First-principles data

Task: estimate the HSE06 hybrid DFT result for RaBe3O4 (P-62c).
Answer: computed bandgap 5.2 eV

Q: What does HSE06 hybrid DFT give for BeCN2 (P1)?
A: The computed bandgap is 3.0 eV.

Q: What does HSE06 hybrid DFT give for ThH2Br2 (P-4m2)?
A: The computed bandgap is 3.3 eV.

Q: What does r2SCAN meta-GGA give for TaSe4 (Cccm)?
A: The computed bandgap is 0.0 eV.

Q: What does HSE06 hybrid DFT give for KCd4As3 (P4/mmm)?
A: The computed bandgap is 0.5 eV.

Q: What does HSE06 hybrid DFT give for NiTeO4 (Cmmm)?
A: The computed bandgap is 2.1 eV.

Task: estimate the r2SCAN+rVV10 result for rock-salt HoBi (remark: 4f levels left out).
Answer: computed bandgap 0.0 eV
Experimentally, it has a band gap of 0 eV (metallic, no gap).

Q: What does DD-RSH-CAM with spin-orbit coupling give for rock-salt CsF (Fm-3m)?
A: The computed bandgap is 10.8 eV.
In experiments on it, the band gap is 10.0 eV.

Q: What does HSE06 hybrid DFT give for SiNCl (Pca21)?
A: The computed bandgap is 7.0 eV.

Task: estimate the HSE06 hybrid DFT result for K3BaSbTe (Pmmn).
Answer: computed bandgap 1.2 eV

Task: estimate the HSE06 hybrid DFT result for RbCuTe (Pmma).
Answer: computed bandgap 2.0 eV

Q: What does r2SCAN meta-GGA give for CuBe2BS4 (I-4)?
A: The computed bandgap is 2.3 eV.

Q: What does r2SCAN meta-GGA give for Ni2CuBe2 (I4mm)?
A: The computed bandgap is 0.0 eV.

Task: estimate the r2SCAN meta-GGA result for Ti2Mo3H2 (I4/mmm).
Answer: computed bandgap 0.0 eV

Q: What does HSE06 hybrid DFT give for NaHSe (P21/m)?
A: The computed bandgap is 3.6 eV.

Task: estimate the HSE06 hybrid DFT result for YbZn2P2 (P-3m1).
Answer: computed bandgap 0.8 eV

Task: estimate the r2SCAN meta-GGA result for Tl2ZnI4 (P21).
Answer: computed bandgap 3.3 eV

Q: What does HSE06 hybrid DFT give for Ba3Br4Cl4 (C2/m)?
A: The computed bandgap is 3.1 eV.

Q: What does DD-r2SCANH with spin-orbit coupling give for TlBa2I5 (I4/mcm)?
A: The computed bandgap is 3.8 eV.

Q: What does r2SCAN meta-GGA give for LuYS3 (Pnma)?
A: The computed bandgap is 1.1 eV.

Q: What does an optimally tuned hybrid with spin-orbit coupling give for Sr3PbSe4 (I4/mmm)?
A: The computed bandgap is 1.6 eV.

Task: estimate the r2SCAN+rVV10 result for FrH (Pm-3m).
Answer: computed bandgap 2.9 eV

Q: What does G0W0 with spin-orbit coupling give for ScSiTe3 (R-3)?
A: The computed bandgap is 1.4 eV.

Task: estimate the HSE06 hybrid DFT result for Tl2SnS3 (C2/m).
Answer: computed bandgap 1.4 eV
As measured, Tl2SnS3 (C2/m) has a band gap of 1.44 eV (monoclinic).